Simulation summary

Crystal  Space group  Case  Functional  Result  observed
Rb₂TaNbO₆  Imm2, #44  -  HISS  calculated direct gap E$_g$,dir 4.418 eV  -
Li$_5$NCl$_2$  Immm  -  LDA  calculated direct gap E$_g$,dir 2.497 eV  -
GaAgSe$_2$O$_8$  C2/m  (001) plane strained biaxially by -3%  HSEsol  calculated direct gap E$_g$,dir 3.579 eV  -
K$_2$Sb$_2$STe$_2$Se  P1  -  HSE06  calculated direct gap E$_g$,dir 1.766 eV; harmonic mean of the directional hole effective masses 1.720 m_0  -
alpha-cristobalite SiO$_2$  -  (001) plane strained biaxially by -0.5%  HSE06  calculated direct gap E$_g$,dir 7.446 eV  unstrained SiO2 (P42/mnm): optical gap = 8.75 eV (single crystal, 290 K, optical absorption threshold)
Hf$_2$CsN$_3$  P-3m1  -  GW (G0W0 from PBE)  calculated direct gap E$_g$,dir 2.589 eV  -
AuYOS  Cmme  -  TPSS  calculated direct gap E$_g$,dir 0.470 eV  -
Al$_2$SrS$_4$  I422  (110) plane strained biaxially by +1.6%  DSH  calculated direct gap E$_g$,dir 5.836 eV  -
Al4P3As  P-4m2  +2% biaxial strain in the (001) plane  r2SCAN  calculated direct gap E$_g$,dir 1.661 eV  -
LuFrSe$_2$  R-3m  -  HSE06  calculated direct gap E$_g$,dir 2.855 eV  -
Pt$_2$ZrS$_5$Se  P3m1  lattice parameters set to TiPt$_2$S$_5$Se values  HSE06+D3(BJ)  calculated direct gap E$_g$,dir 1.445 eV  -
CaLi$_2$Na$_2$P$_2$  R-3m  -  TASK  calculated direct gap E$_g$,dir 2.917 eV  -